Calculated properties

DFT-PBEsol run on B1 zinc oxide finished: lattice constant a = 4.274 Å, density = 6.923 g/cm³, mean distance to the nearest neighbour = 2.137 Å [experiment: a = 4.28 Å (NaCl type), density = 6.91 g/cm³ (rock salt)]
DFT-r2SCAN run on D022 vanadium trialuminide [I4/mmm] finished: lattice constant a = 3.744 Å, lattice constant c = 8.240 Å, density = 3.792 g/cm³, mean distance to the nearest neighbour = 2.647 Å, shortest distance from Al to its first shell of neighbours = 2.647 Å, longest distance from Al to its first shell of neighbours = 2.784 Å [experiment: a = 3.78, c = 8.322 Å (tetragonal)]
DFT-PBEsol run on α-molybdenum diboride [P6/mmm], at a pressure of 5 GPa finished: lattice constant a = 3.007 Å, lattice constant c = 3.259 Å, density = 7.647 g/cm³, mean distance to the nearest neighbour = 1.951 Å, shortest distance from Mo to its first shell of neighbours = 2.381 Å, longest distance from Mo to its first shell of neighbours = 2.381 Å [experiment: MoB2 (hexagonal, P6/mmm) at ambient pressure: a = 3, c = 3.1 Å, density = 7.78 g/cm³ (theoretical density)]
DFT-PBEsol run on ZrTaGe2 [R-3m] finished: lattice constant a = 3.747 Å, lattice constant c = 18.35 Å, density = 9.320 g/cm³, mean distance to the nearest neighbour = 2.629 Å
DFT-PBEsol run on BaCu2S2 [I4/mmm] finished: lattice constant a = 3.839 Å, lattice constant c = 12.39 Å, density = 5.972 g/cm³, mean distance to the nearest neighbour = 2.533 Å, shortest distance from Ba to its first shell of neighbours = 3.215 Å, longest distance from Ba to its first shell of neighbours = 3.215 Å [experiment: a = 3.91 Å]
DFT-PBEsol run on CaMg2As2 [P-3m1], +1.5% biaxial strain parallel to (0001) finished: lattice constant a = 4.403 Å, lattice constant c = 6.975 Å, density = 3.383 g/cm³, mean distance to the nearest neighbour = 2.750 Å, shortest distance from As to its first shell of neighbours = 2.671 Å, longest distance from As to its first shell of neighbours = 3.068 Å [experiment: unstrained CaMg2As2 (Al2CaSi2 type, P-3m1): density = 3.4 g/cm³ (X-ray density); unstrained CaMg2As2 (CaAl2Si2 type, trigonal, P-3m1): a = 4.34, c = 7.13 Å (literature diffraction)]
DFT-PBEsol run on AlB3N4 [P-4m2] finished: lattice constant a = 2.665 Å, lattice constant c = 7.776 Å, density = 3.470 g/cm³, mean distance to the nearest neighbour = 1.623 Å, shortest distance from Al to its first shell of neighbours = 1.822 Å, longest distance from Al to its first shell of neighbours = 1.822 Å
PBE+D3(BJ) run on ZnSiN2 (zinc silicon nitride) [R3m] finished: lattice constant a = 3.057 Å, lattice constant c = 15.60 Å, density = 4.793 g/cm³, mean distance to the nearest neighbour = 1.780 Å, shortest distance from Si to its first shell of neighbours = 1.652 Å, longest distance from Si to its first shell of neighbours = 1.652 Å
DFT-PBEsol run on LiNi2Sn [Fm-3m] finished: lattice constant a = 5.916 Å, density = 7.796 g/cm³, mean distance to the nearest neighbour = 2.562 Å [experiment: a = 5.963 Å (diffraction)]
DFT-PBEsol run on α-copper gallium oxide, +3.6% uniaxial deformation along [0001] finished: lattice constant a = 2.944 Å, lattice constant c = 17.76 Å, density = 6.175 g/cm³, mean distance to the nearest neighbour = 1.925 Å, shortest distance from O to its first shell of neighbours = 1.899 Å, longest distance from O to its first shell of neighbours = 2.004 Å [experiment: unstrained CuGaO2 (R-3m): density = 6.034 g/cm³ (X-ray); unstrained CuGaO2 (delafossite, R-3m): a = 2.977, c = 17.171 Å]
DFT-PBEsol run on cubic indium phosphide [F-43m] finished: lattice constant a = 5.879 Å, density = 4.766 g/cm³, mean distance to the nearest neighbour = 2.546 Å, shortest distance from P to its first shell of neighbours = 2.546 Å, longest distance from P to its first shell of neighbours = 2.546 Å [experiment: a = 5.869 Å (zincblende, table headed low temperature), density = 4.81 g/cm³ (cubic, 300 K)]
DFT-PBEsol run on BaAlGeH [P3m1] finished: lattice constant a = 4.328 Å, lattice constant c = 5.089 Å, density = 4.785 g/cm³, mean distance to the nearest neighbour = 2.148 Å [experiment: a = 4.345 Å (powder diffraction)]
DFT-PBEsol run on A-type lanthanum oxide finished: lattice constant a = 3.910 Å, lattice constant c = 6.045 Å, density = 6.760 g/cm³, mean distance to the nearest neighbour = 2.421 Å, shortest distance from La to its first shell of neighbours = 2.351 Å, longest distance from La to its first shell of neighbours = 2.701 Å [experiment: a = 3.938, c = 6.136 Å (hexagonal, precipitate in Ti alloy), density = 6.58 g/cm³]
DFT-PBEsol run on Pt [Fm-3m], at 10 GPa finished: lattice constant a = 3.876 Å, density = 22.25 g/cm³, mean distance to the nearest neighbour = 2.741 Å, shortest distance from Pt to its first shell of neighbours = 2.741 Å, longest distance from Pt to its first shell of neighbours = 2.741 Å, change in volume = -3.136 % [experiment: Pt (fcc, Fm-3m) at ambient pressure: a = 3.93 Å (300 K), density = 21.4 g/cm³ (293 K)]
DFT-PBEsol run on tetragonal lead titanate [P4mm], +2% biaxial strain parallel to (001) finished: lattice constant a = 3.939 Å, mean distance to the nearest neighbour = 2.012 Å, shortest distance from Pb to its first shell of neighbours = 2.522 Å, longest distance from Pb to its first shell of neighbours = 2.816 Å [experiment: unstrained PbTiO3 (tetragonal perovskite, P4mm): a = 3.899, c = 4.153 Å (298 K)]
DFT-PBEsol run on hcp yttrium [P6_3/mmc] finished: lattice constant a = 3.593 Å, lattice constant c = 5.592 Å, density = 4.722 g/cm³, mean distance to the nearest neighbour = 3.482 Å, shortest distance from Y to its first shell of neighbours = 3.482 Å, longest distance from Y to its first shell of neighbours = 3.593 Å [experiment: a = 3.651, c = 5.747 Å (α, hcp, 298 K, X-ray powder diffraction), density = 4.47 g/cm³ (hcp, 298 K)]
DFT-r2SCAN run on beta-cristobalite silica [I-42d], -3% biaxial strain parallel to (001) finished: lattice constant a = 4.816 Å, density = 2.324 g/cm³, mean distance to the nearest neighbour = 1.613 Å, shortest distance from Si to its first shell of neighbours = 1.613 Å, longest distance from Si to its first shell of neighbours = 1.613 Å [experiment: unstrained SiO2 (hexagonal): density = 2650 kg/m³ (298 K); unstrained SiO2 (β-cristobalite, I-42d): a = 5.07, c = 7.17 Å]
DFT-PBEsol run on InAl2P2Sb [I-4m2] finished: lattice constant a = 4.120 Å, lattice constant c = 17.54 Å, density = 3.934 g/cm³, mean distance to the nearest neighbour = 2.472 Å
DFT-PBEsol run on zinc-blende cadmium telluride [F-43m] finished: lattice constant a = 6.503 Å, density = 5.798 g/cm³, mean distance to the nearest neighbour = 2.816 Å, mean distance from Cd to its 4 nearest neighbours = 2.816 Å [experiment: a = 6.48 Å (β, cubic), density = 5.85 g/cm³ (polycrystal, hot-pressed)]
DFT-r2SCAN run on rhombohedral barium titanate, +1% biaxial strain parallel to (0001) finished: lattice constant a = 5.734 Å, lattice constant c = 6.963 Å, density = 5.858 g/cm³, mean distance to the nearest neighbour = 2.064 Å, shortest distance from O to its first shell of neighbours = 1.884 Å, longest distance from O to its first shell of neighbours = 1.884 Å [experiment: unstrained BaTiO3 (rhombohedral, R3m): a = 5.656, c = 6.951 Å (hexagonal axes); unstrained BaTiO3 (tetragonal, P4mm): density = 6.06 g/cm³ (single crystal, 299 K)]
DFT-PBEsol run on γ-TiAl [P4/mmm], -1.5% biaxial strain in the (001) plane finished: lattice constant a = 2.752 Å, lattice constant c = 4.103 Å, density = 3.999 g/cm³, mean distance to the nearest neighbour = 2.752 Å, shortest distance from Al to its first shell of neighbours = 2.752 Å, longest distance from Al to its first shell of neighbours = 2.828 Å [experiment: TiAl (tetragonal P4/mmm): a = 2.826, c = 4.074 Å (phase in multiphase Dy-doped Ti-Al alloy, XRD Rietveld refinement); unstrained TiAl (γ, P4/mmm): density = 3.83 g/cm³]
DFT-PBEsol run on diamond cubic silicon finished: lattice constant a = 5.435 Å, density = 2.324 g/cm³, mean distance to the nearest neighbour = 2.354 Å, shortest distance from Si to its first shell of neighbours = 2.354 Å, longest distance from Si to its first shell of neighbours = 2.354 Å [experiment: a = 5.431 Å (300 K, bulk), density = 2.33 g/cm³ (diamond type)]
DFT-PBEsol run on nickeline (nickel arsenide) finished: lattice constant a = 3.599 Å, lattice constant c = 4.942 Å, density = 8.004 g/cm³, mean distance to the nearest neighbour = 2.418 Å, shortest distance from Ni to its first shell of neighbours = 2.418 Å, longest distance from Ni to its first shell of neighbours = 2.471 Å [experiment: a = 3.618, c = 5.034 Å (niccolite, 298 K, X-ray diffraction), density = 7.784 g/cm³ (nickeline)]
DFT-PBEsol run on AlBPSb [P3m1], at 6 GPa finished: lattice constant a = 3.676 Å, lattice constant c = 6.234 Å, density = 4.336 g/cm³, mean distance to the nearest neighbour = 2.118 Å, shortest distance from P to its first shell of neighbours = 1.957 Å, longest distance from P to its first shell of neighbours = 1.957 Å
DFT-PBEsol run on BaCd2As2 [C2/m] finished: lattice constant a = 7.801 Å, lattice constant b = 4.511 Å, lattice constant c = 7.619 Å, density = 6.343 g/cm³, mean distance to the nearest neighbour = 2.839 Å, mean distance from Ba to its 6 nearest neighbours = 3.277 Å
DFT-PBEsol run on NbW2CN2 [P-6m2] finished: lattice constant a = 2.896 Å, lattice constant c = 8.509 Å, density = 13.45 g/cm³, mean distance to the nearest neighbour = 2.183 Å
DFT-r2SCAN run on NaNCO [R3m] finished: lattice constant a = 3.561 Å, lattice constant c = 15.07 Å, density = 1.957 g/cm³, mean distance to the nearest neighbour = 1.504 Å, shortest distance from N to its first shell of neighbours = 1.186 Å, longest distance from N to its first shell of neighbours = 1.186 Å [experiment: a = 3.576, c = 15.1 Å, density = 1.937 g/cm³ (F5_1 type)]
DFT-PBEsol run on CaF2-type platinum dialuminide, at a pressure of 4.5 GPa finished: lattice constant a = 5.837 Å, density = 8.316 g/cm³, mean distance to the nearest neighbour = 2.528 Å, shortest distance from Pt to its first shell of neighbours = 2.528 Å, longest distance from Pt to its first shell of neighbours = 2.528 Å, change in volume = -2.992 % [experiment: PtAl2 (cF12, Fm-3m) at ambient pressure: a = 5.92 Å; PtAl2 (Fm-3m) at ambient pressure: density = 7.963 g/cm³ (X-ray)]
DFT-PBEsol run on half-Heusler titanium cobalt antimonide, at a pressure of 2 GPa finished: lattice constant a = 5.794 Å, density = 7.806 g/cm³, mean distance to the nearest neighbour = 2.509 Å, shortest distance from Sb to its first shell of neighbours = 2.509 Å, longest distance from Sb to its first shell of neighbours = 2.509 Å, change in volume = -1.222 % [experiment: TiCoSb (C1b half-Heusler, F-43m) at ambient pressure: a = 5.883 Å (X-ray powder diffraction)]
DFT-PBEsol run on CaPd5 [P6/mmm] finished: lattice constant a = 5.257 Å, lattice constant c = 4.385 Å, density = 9.052 g/cm³, mean distance to the nearest neighbour = 2.709 Å [experiment: a = 5.147, c = 4.224 Å (diffraction)]
DFT-r2SCAN run on ZrTe (zirconium monotelluride) [P-6m2], -2.4% uniaxial deformation along [0001] finished: lattice constant a = 3.844 Å, lattice constant c = 3.776 Å, density = 7.522 g/cm³, mean distance to the nearest neighbour = 2.913 Å, shortest distance from Te to its first shell of neighbours = 2.913 Å, longest distance from Te to its first shell of neighbours = 2.913 Å [experiment: unstrained ZrTe (P-6m2): a = 3.764, c = 3.86 Å (295 K, powder X-ray diffraction)]
DFT-PBEsol run on LiBC (lithium borocarbide) [P6_3/mmc], at a pressure of 12 GPa finished: lattice constant a = 2.702 Å, lattice constant c = 6.581 Å, density = 2.375 g/cm³, mean distance to the nearest neighbour = 1.796 Å, shortest distance from Li to its first shell of neighbours = 2.267 Å, longest distance from Li to its first shell of neighbours = 2.267 Å [experiment: LiBC (hexagonal layered, ordered B-C layers, P63/mmc) at ambient pressure: a = 2.751, c = 7.055 Å (300 K, x-ray powder diffraction)]